Q: What does HSE06 hybrid DFT give for lead cadmium telluride (PbCdTe₂) in P3m1?
A: The calculated energy gap is 1.4 eV.

Task: estimate the DFT (PBE) result for CaBi2SnO6 in R-3 (-1.5% biaxial strain in the (0001) plane).
Answer: calculated energy gap 2.7 eV

Task: estimate the PBE+D3(BJ) result for CsCl-type CsBr in Pm3̄m.
Answer: calculated energy gap 4.5 eV
When CsBr (Pm-3m) is measured, the band gap is 7.3 eV.

Task: estimate the DFT (PBE) result for Ti₃CN₂ in P3̄m1 (+1.6% biaxial strain in (0001), no Poisson relaxation).
Answer: calculated energy gap 0.0 eV

Q: What does rVV10 give for a nanosheet of MoSeTe?
A: The calculated energy gap is 1.2 eV.

Q: What does DFT (PBE) give for rhodium oxide (Rh₂O₃) in R3̄c?
A: The calculated energy gap is 0.6 eV.
Experimentally, it has a band gap of 1.4 eV (I).

Task: estimate the GW (G0W0 from PBE) result for ordered Sn₀.₂₅Ge₀.₇₅S₀.₂₅Se₀.₇₅ in Pm (+3.6% strain along [010], no Poisson relaxation).
Answer: calculated energy gap 1.1 eV

Q: What does HSE06@PBE give for Ge3SSeTe in Cm (+2.4% uniaxial strain along [001], other dimensions held)?
A: The calculated energy gap is 0.4 eV.

Task: estimate the DFT-LDA result for monoclinic InSe (at 0.5 GPa) (remark: doubtful: this method may have relaxed the cell to another structure than the given one).
Answer: calculated energy gap 0.0 eV
In the lab, InSe (layered bulk crystal, polytype not specified, R3m) at ambient pressure shows a band gap of 1.35 eV (optical transmission).

Task: estimate the GW (G0W0 from PBE) result for LiNbO3-type MgSiO₃.
Answer: calculated energy gap 7.7 eV
Experimentally, MgSiO3 (enstatite, Pbca) has a band gap of 8.8 eV (300 K, normal-incidence specular reflectance).

Q: What does DFT (PBEsol) give for barium strontium niobium oxide (Ba₃SrNb₂O₉) in P6₃/mmc?
A: The calculated energy gap is 3.4 eV.

Q: What does revPBE give for ordered In₀.₅Ga₀.₅N in Cm (+3.6% shear deformation between [100] and [010])?
A: The calculated energy gap is 0.5 eV.
When In0.5Ga0.5N (alloy, wurtzite, P63mc) is measured, the band gap is 1.75 eV (film, 295 K, optical absorption).

Q: What does HSE06@PBE give for Cs₂SnBr₃I₃ in Fmm2 (+1.5% shear deformation between [001] and [010])?
A: The calculated energy gap is 1.1 eV.
Experimentally, unstrained Cs2SnBr3I3 (cubic, Fm-3m) has a band gap of 1.43 eV.

Q: What does optB88-vdW give for Sn₂SbAuTe₅ in P3m1?
A: The calculated energy gap is 0.0 eV.

Q: What does DFT-LDA give for MnCoF2Cl2 in Cmmm?
A: The calculated energy gap is 0.0 eV.

Task: estimate the DFT-LDA result for ordered CaS₀.₅Se₀.₅ in P3m1 (fixed Cd₂SSe cell).
Answer: calculated energy gap 3.5 eV

Q: What does DFT (PBE) give for the Au-Pb-Bi compound Au₄PbBi in F4̄3m ((001) plane strained biaxially by +1.6%)?
A: The calculated energy gap is 0.0 eV.

Q: What does PW91 give for lanthanum manganese ruthenium silicide (La₄Mn₃RuSi₄) in Pmm2?
A: The calculated energy gap is 0.0 eV.

Task: estimate the DFT (PBEsol) result for MoReS4 in P-6m2 (at 0.5 GPa).
Answer: calculated energy gap 0.0 eV

Task: estimate the HSE06 hybrid DFT result for YTaO4 in Cmmm.
Answer: calculated energy gap 4.3 eV
Experiment gives YTaO4 (phase not stated) an optical gap of 5.2 eV (luminescence excitation spectrum).

Q: What does HSE06@PBE give for zinc-blende GaAs in F-43m (+2% biaxial strain in the (110) plane)?
A: The calculated energy gap is 0.8 eV.
In the lab, unstrained GaAs (zincblende, F-43m) shows a band gap of 1.42 eV (297 K, earlier measurement quoted from literature).

Q: What does DFT (PBE) give for zinc telluride (ZnTe)?
A: The calculated energy gap is 1.1 eV.
Measurements on it find a band gap of 2.3 eV (300 K).

Task: estimate the DFT (PBE) result for ordered Ge₀.₂Si₀.₈ in R3m (+2% uniaxial deformation along [0001]).
Answer: calculated energy gap 0.5 eV
In experiments on Ge0.2Si0.8 (alloy, amorphous), the optical gap is 1.62 eV (film, hydrogenated (a-Si1-xGex:H), glow discharge).

Q: What does WC give for PtOS in P4/nmm?
A: The calculated energy gap is 0.0 eV.